{"formula": "FeMn", "sg": "Pmma", "xc": "LDA", "remark": "doubtful", "theoretical band-gap energy [eV]": 0.0}
{"formula": "BiSn2Ag6Ni3", "sg": "No. 156", "xc": "r2SCAN", "cell volume per atom [Å3/atom]": 18}
{"formula": "CaAt2 (calcium astatide)", "sg": "No. 164", "xc": "PBEsol", "me* [m0]": 0.20}
{"formula": "PbCdS2", "sg": "P3m1", "case": "at 2 GPa", "xc": "GLLB-SC", "remark": "doubtful", "direction-averaged hole mass mh (harmonic mean) [m0]": 0.723}
{"formula": "Ba2BiSbO6", "sg": "C2/m", "expt.": "volume 15.54 Å³/atom (diffraction)", "xc": "PBEsol", "cell volume per atom [Å3/atom]": 16}
{"formula": "CdScAlSe2Te2", "sg": "C2", "xc": "r2SCAN", "Cd-site bond length averaged over the 4 nearest neighbours [angstrom]": 2.773}
{"formula": "CdBr2 (cadmium dibromide)", "case": "free-standing 2D crystal, +2% uniaxial strain in its plane, at right angles to a shortest lattice vector, other dimensions held", "xc": "MACE-MPA-0+D3(BJ) (machine-learned potential)", "wavenumber of the lowest-lying optical phonon at the Brillouin zone centre (negative if imaginary) [cm^-1]": 62.60}
{"formula": "Pt7Al", "sg": "Fm-3m", "case": "+3% uniaxial strain along [111], other dimensions held", "xc": "r²SCAN+SOC", "remark": "doubtful: the average over energy may be far from the value at the Fermi level itself, and can even change the other way", "DOS within ~0.2 eV of EF [states/eV per atom]": 0.973}